Rb2(OH)Cl (P21/m) was studied in r2SCAN+rVV10, where its cell volume per atom equals 23.3 Å^3/atom.
Within DFT-PBE, LaCoSb$_{2}$ (P4/nmm) is found to have a cell volume per atom of 24.6 Å^3/atom.
NaCdPb$_{2}$ (P4/mmm) was studied in DFT (r2SCAN), where its cell volume per atom equals 26.9 Å^3/atom.
NaCdF$_{3}$ (Pnma) was studied in DFT (r2SCAN), where its cell volume per atom equals 13.9 Å^3/atom.
Within r2SCAN+rVV10, LiBePS$_{4}$ (P$\bar{4}$2c) is found to have a cell volume per atom of 18.5 Å^3/atom.
Sr$_{3}$MgCoO$_{6}$ (R$\bar{3}$c) was studied in r2SCAN+U, where its cell volume per atom equals 13.1 Å^3/atom.
Ca5Ir9Si4 (R-3m) was studied in DFT (r2SCAN), where its cell volume per atom equals 16.9 Å^3/atom.
Experiment gives CsPbF3 (Pm-3m) a volume of 22.12 Å³/atom (diffraction). cubic caesium lead fluoride was studied in hybrid DFT (HSE06), where its cell volume per atom equals 23.1 Å^3/atom.
KFeI$_{4}$ (I4$_{1}$/a) was studied in r2SCAN+rVV10, where its cell volume per atom equals 41.1 Å^3/atom.
Within DFT (r2SCAN), NaTaS$_{3}$ (C2/m) is found to have a cell volume per atom of 18.8 Å^3/atom.
Experimentally, Ag3Sb (Pmm2) has a volume of 18.93 Å³/atom (diffraction). Within DFT (r2SCAN), Ag$_{3}$Sb (I4$_{1}$/amd) is found to have a cell volume per atom of 20.0 Å^3/atom.
Within DFT (r2SCAN), FeAsTe (P2$_{1}$/c) is found to have a cell volume per atom of 17.9 Å^3/atom.
Within r2SCAN+rVV10, Be$_{3}$TiN$_{3}$ (P6$_{3}$/mmc) is found to have a cell volume per atom of 7.5 Å^3/atom.
In experiments on NaIO3 (Pna21), the volume is 14.94 Å³/atom (diffraction). Within r2SCAN+rVV10, NaIO$_{3}$ (sodium iodate) (Cc) is found to have a cell volume per atom of 15.3 Å^3/atom.
BaHg2Bi2 (P4/nmm) was studied in DFT (r2SCAN), where its cell volume per atom equals 33.5 Å^3/atom.
CaAgCu$_{4}$O$_{8}$ (I$\bar{4}$) was studied in DFT (r2SCAN), where its cell volume per atom equals 10.8 Å^3/atom.